Calculated properties

Ag2 O4 Si1 Zn1 (100) (No. 82), 9.9 Å film by GGA-PBEsol => specific surface energy 0.8 J m⁻²
Ba2LaAu (P4mm), Cd substituting for Au, 1 in 8 by MACE-MPA-0 (machine-learned potential) => energy of substitution 1.0 eV
Cu2 La1 Zn2 (No. 139), neutral Cu interstitial (Cuᵢ), 25-atom cell, from the pure elements by r²SCAN-L (remark: doubtful: it includes the strain energy of another functional's geometry) => defect formation energy 0.9 eV
Cu1 P1 Si1 Zr1 (No. 129), Co replacing Cu (CoCu), 1 in 8 by SevenNet-l3i5 (machine-learned potential) => energy of substitution -0.6 eV
Ba1 Ir2 (No. 212), Si replacing Ir (SiIr), 1 in 16 by GGA-PBEsol => DOS within ~0.4 eV of EF 0.563 states/eV per atom
FePt3Ni12 (I4/mmm), neutral Ni vacancy (next to 2 Fe, 8 Ni and 2 Pt), 32-atom cell, from the pure elements by GGA-PBEsol => defect formation energy 1.7 eV
Al1 F5 K1 Rb1 (No. 47), Tl replacing K (TlK), 1 in 4 by GGA-PBEsol => energy of substitution 2.4 eV
Cd1 Mg3 O6 Zn2 (No. 21), neutral Cd on the Zn site (CdZn), 24-atom cell by HSE => calculated largest spacing between adjacent energy levels near the Fermi level 3.029 eV, calculated gap between the highest occupied and lowest unoccupied levels 3.029 eV
Co1 Ga1 Ge1 Ru1 (110) (No. 216), 6.2 Å film by HSEsol => DOS within ~0.2 eV of EF 0.431 states/eV per atom
Ca1 Cd1 Mg2 Se3 Te1 (No. 71) by PET-MAD-S 1.6 (machine-learned potential) (remark: doubtful: the cell and its end members may not have kept one structure) => mixing enthalpy with respect to I4/mmm CaMg₂CdSe₄ and I4/mmm CaMg₂CdTe₄ 38.16 meV atom⁻¹
Ge1 Mg2 (10-10) (No. 189), 18.5 Å film by rVV10 => calculated E_gap 0.0 eV [expt.: bulk Ge1 Mg2 (Fm-3m): band gap = 0.57 eV (optical indirect gap)]
La1 O6 Sc3 (No. 146), neutral Sc vacancy (VSc) (site 1 of 3), 40-atom cell, from the pure elements by MACE-MPA-0 (machine-learned potential) => defect formation energy 11.3 eV
Ba2 Pd1 Se1 (No. 166), neutral Pd vacancy (VPd), 28-atom cell, from the pure elements by mBEEF (remark: doubtful: it includes the strain energy of another functional's geometry) => defect formation energy 0.8 eV
Co3 Cu1, (11-20)-oriented film, about 7 Å thick ({110} on the underlying cubic axes) by HSE => net magnetic moment μ 1.5 μB/atom
Ba2SrCaSe4 (P2/m), neutral Ba interstitial, 32-atom cell, from the pure elements by mBEEF (remark: doubtful: it includes the strain energy of another functional's geometry) => defect formation energy 3.3 eV
Mg3ZnCd2S3Se3 (Cm) by HSE => formation energy from the elements -1.1 eV atom⁻¹
HfIr2In (I4/mmm), (100) surface, 8.6 Å film by r²SCAN => DOS within ~0.2 eV of EF 0.502 states/eV per atom
Co1 O6 Sr2 U1 (No. 225) by GGA-PBEsol (remark: doubtful) => DOS within ~0.4 eV of EF 0.574 states/eV per atom, spin polarisation near the Fermi level -41.49 %, highest spin moment of any atom 2.363 Bohr magnetons
Ir3 La2 Mn1 Si4 (No. 115) by PBEsol+DMFT => largest screened d-shell local moment in the paramagnetic phase 2.913 Bohr magnetons, largest instantaneous d-shell magnetic moment 3.224 Bohr magnetons
Ba4 Ga3 Ge1 (No. 25), neutral Ga vacancy (VGa) (site 2 of 3), 32-atom cell by r²SCAN => maximum host-atom displacement 0.214 angstrom
Sc3Pd2Al3Si (P-62m), (10-10) surface, 18.4 Å film by WC => DOS within ~0.2 eV of EF 0.501 states/eV per atom
Cd2 Hg3 S1 Te4 (No. 8), neutral Hg vacancy (VHg) (site 1 of 3), 30-atom cell, from the pure elements by mBEEF => defect formation energy 1.7 eV
Al5 As1 Ga3 N7 (No. 8), Mg replacing Ga (MgGa) (site 1 of 3), 1 in 6 by r²SCAN => energy of substitution -0.8 eV
Bi2 La3 S1 (No. 164) by GGA-PBEsol => C33 85.51 GPa, C44 52.56 GPa, Hill-averaged Poisson ratio 0.274, polycrystalline longitudinal sound velocity 3.714 km s⁻¹, isotropic aggregate VS 2.071 km s⁻¹, ΘD (elastic) 217.7 K
In1 Nb8 (No. 139) by PET-OMat-S (machine-learned potential) => atomic volume 19 Å3/atom
Bi3 P1 Rh4 S4 (No. 146) by WC => calculated E_gap 0.4 eV
As2 Cr1 Mo1 (110) (No. 26), 11.6 Å film by r²SCAN (remark: doubtful: it includes the strain energy of another functional's geometry) => specific surface energy 0.8 J m⁻²
Bi5Se8 (F-43m) by r²SCAN+D4+SOC => DOS within ~0.4 eV of EF 0.343 states/eV per atom
Mo10 Ta1 (No. 12) by r²SCAN => minimum nearest-neighbour distance 2.702 angstrom
TaCo6Al5 (Cmmm) by MACE-MPA-0 (machine-learned potential) => atomic volume 12 Å3/atom
LaIrPtSi2 (P4/nmm) by mBEEF (remark: doubtful: it includes the strain energy of another functional's geometry) => formation energy from the elements -1.1 eV atom⁻¹
N3 Ta1 V3 (No. 12) by GGA-PBEsol => calculated E_gap 0.0 eV